DFT results

[revTPSS] α′-Ag3In, +1% biaxial strain in the (110) plane: atomic volume = 17.9 Å3/atom; vs measured: unstrained Ag3In (Pm-3m): volume = 17.79 Å³/atom (diffraction)
[PBEsol] ordered In0.75Al0.25P in R3m, +2% biaxial strain in the (0001) plane: unit-cell parameter a = 4.165 Å, lattice constant c = 39.58 Å, calculated density = 4.149 g/cm^3, mean nearest-neighbor separation = 2.491 Å, shortest P–X distance (X in the first shell) = 2.360 Å, largest P–ligand distance in the first coordination shell = 2.562 Å
[PBE] Zn2HfGeO6 in R3: computed band gap Eg = 3.09 eV
[rev-vdW-DF2] NbSe2, 2D form, +2% uniaxial strain along a shortest lattice vector: computed band gap Eg = 0.00 eV
[PBE] ZnAl2P2I2 in C2, +1% biaxial strain in the (001) plane: largest P–ligand distance in the first coordination shell = 2.327 Å, relative change in the (001) interplanar spacing = -0.725 %
[PBE] Se5TaV in I4mm: magnetization M = 0.13 μB per atom
[PBE] As5O9Rb3 in P31m (remark: doubtful): directionally averaged hole effective mass (harmonic mean) = 2.050 m_e
[PBEsol] ordered Ge0.2Si0.8C in P3m1, +1% biaxial strain in the (0001) plane, other dimensions held: computed lowest direct bandgap = 2.642 eV